Computed values

rhombohedral C2HfSi [No. 160], +1% uniaxial deformation along [0001] by r²SCAN → calculated band gap 1.55 eV
InGaN2 [R3m], +1% uniaxial strain along [0001] by HSE06 → calculated band gap 1.24 eV; vs measured: In0.5Ga0.5N (alloy, wurtzite, P63mc): band gap = 1.75 eV (film, 295 K, optical absorption)
rock-salt niobium carbide by GGA-PBEsol → lattice constant a 4.448 Å, density 7.918 g/cm³, mean distance to the nearest neighbour 2.224 Å, shortest distance from C to its first shell of neighbours 2.224 Å, longest distance from C to its first shell of neighbours 2.224 Å; vs measured: a = 4.47 Å (rock salt cubic, powder, X-ray diffraction), density = 7.82 g/cm³ (cubic, theoretical (fully dense))
cubic sodium sulfide, P = 2 GPa by GGA-PBEsol (remark: without LO-TO splitting) → highest zone-center phonon 233 cm⁻¹
trigonal Al2GaP2Sb [No. 156] by WC → volume 23.4 Å³ per atom
rhombohedral C2HfMoV [No. 160] by GGA-PBEsol (remark: without LO-TO splitting) → highest zone-center phonon 674 cm⁻¹
CaF2-type platinum dialuminide by GGA-PBEsol → density of states within about 0.2 eV of the Fermi level 0.392 states/eV per atom, mean Fermi velocity 9.924 10⁵ m/s, Drude plasma energy (mean over directions) 7.999 eV, resistivity times mean free path, ρλ (mean over directions) 8.154 10⁻¹⁶ Ω m²
tetragonal Al2Ru3Ti [No. 123] by PET-OMAD-S (machine-learned potential) → shear modulus (Hill average) 101.0 GPa, Young's modulus (Hill average) 260.1 GPa, elastic constant C11 336.4 GPa, elastic constant C12 143.0 GPa, elastic constant C13 136.3 GPa, elastic constant C33 335.6 GPa
Sr2NI [R-3m] by HSE06@PBE → calculated band gap 2.98 eV
epsilon-tantalum nitride [No. 189], sheared by +4.5% between the [11-20] and [1-100] axes by GGA-PBEsol → density of states within about 0.2 eV of the Fermi level 0.101 states/eV per atom, Drude plasma energy (mean over directions) 3.239 eV, resistivity times mean free path, ρλ (mean over directions) 34.55 10⁻¹⁶ Ω m², energy relative to the unstrained cell 11.86 meV/atom, shear stress 7.487 GPa
B1 lead selenide, P = 4 GPa by GGA-PBE → shear modulus (Hill average) 31.56 GPa, Young's modulus (Hill average) 81.32 GPa, elastic constant C11 161.0 GPa, elastic constant C12 15.49 GPa, elastic constant C44 16.63 GPa; vs measured: PbSe (Fm-3m) at ambient pressure: shear modulus = 25.3 GPa (300 K, from measured sound speeds, ultrasonic pulse-echo), Young's modulus = 65.2 GPa (300 K, ultrasonic pulse-echo), C12 = 19.3 GPa (300 K), C44 = 15.9 GPa (300 K); PbSe (cubic, Fm-3m) at ambient pressure: C11 = 117.8 GPa (single crystal, 298 K)
trigonal AlIn2N3 [No. 164], sheared by +1.5% between the [0001] and [11-20] axes by HSE06@PBE → calculated smallest direct gap 2.260 eV
tetragonal AlIn2P3 [No. 119] by GGA-PBEsol → shear modulus (Hill average) 35.96 GPa, Young's modulus (Hill average) 92.67 GPa, elastic constant C11 129.9 GPa, elastic constant C12 33.73 GPa, elastic constant C13 57.21 GPa
hexagonal boron phosphide [No. 187] by GGA-PBEsol → density of states within about 0.2 eV of the Fermi level 0.303 states/eV per atom, mean Fermi velocity 14.22 10⁵ m/s, energy relative to the zinc blende structure 1227 meV/atom
Nb3Sb [Pm-3n], at 9 GPa by revPBE (remark: doubtful) → density of states within about 0.2 eV of the Fermi level 0.453 states/eV per atom
trigonal AuInPdSn [No. 156] by GGA-PBEsol → lowest optical phonon at the zone centre (negative if imaginary) 83.70 cm⁻¹, resistivity from phonons at 300 K (in the basal plane) 9.546 μΩ cm, resistivity from phonons at 300 K (along c) 21.24 μΩ cm, electron-phonon coupling constant λ 0.550, electrons' mean free path at 300 K 9.082 nm